Computed values

KLaTe2 [R-3m]; DFT-PBE; mean atomic volume: 39.7 Å³ per atom; vs measured: volume = 38.36 Å³/atom (diffraction)